Calculated properties

CaFeO4 (I-4, No. 82), lattice parameters set to CaRuO4 values by PBEsol+SOC => net magnetic moment μ 0.0 Bohr magnetons per atom
Ga3Al3TeSe2S3 (P31m, No. 157), biaxially strained by +2% in the (0001) plane by HSE06+D3(BJ) => atomic volume 24 Å^3/atom
BaCaHf2O6 (Imm2, No. 44) by MS0 => atomic volume 14 Å^3/atom
InScAl3N5 (R3m, No. 160) by HSE06 => calculated lowest direct bandgap 2.743 eV
LiKSSe4 (I-4, No. 82) by HSE06 => calculated energy gap 1.8 eV
In2Al2N3As (Pm, No. 6), biaxially strained by -1% in the (001) plane by r²SCAN => calculated energy gap 0.0 eV
Al2GeSe (I-42d, No. 122), biaxially strained by +1% in the (001) plane by EV93 => mean electronic dielectric constant ε∞ 9.620, long-wavelength refractive index n∞ averaged over polarisation directions 3.102
In5GaP6 (P3m1, No. 156) by B3PW91 => calculated energy gap 1.6 eV
La3Ge (Pm-3m) by WC (remark: doubtful) => average band velocity magnitude at EF 3.491 10⁵ m/s
rock-salt GaTe (Fm-3m), +1.5% biaxial strain in the (001) plane by PET-MAD-S 1.6 (machine-learned potential) => atomic volume 26 Å^3/atom [experiment: unstrained GaTe (C2/m): volume = 29.94 Å³/atom (diffraction)]
AgTeF6 (Fm-3m) by LDA => electronic DOS in a window of about ±0.2 eV centered on the Fermi energy 0.167 states/eV per atom
Sr2Pd (I4/mmm, No. 139) by r²SCAN => lattice parameter a 3.808 angstrom, cell length c 14.37 angstrom, crystallographic density Dx 4.488 g/cm3, average nearest-neighbor distance 3.227 angstrom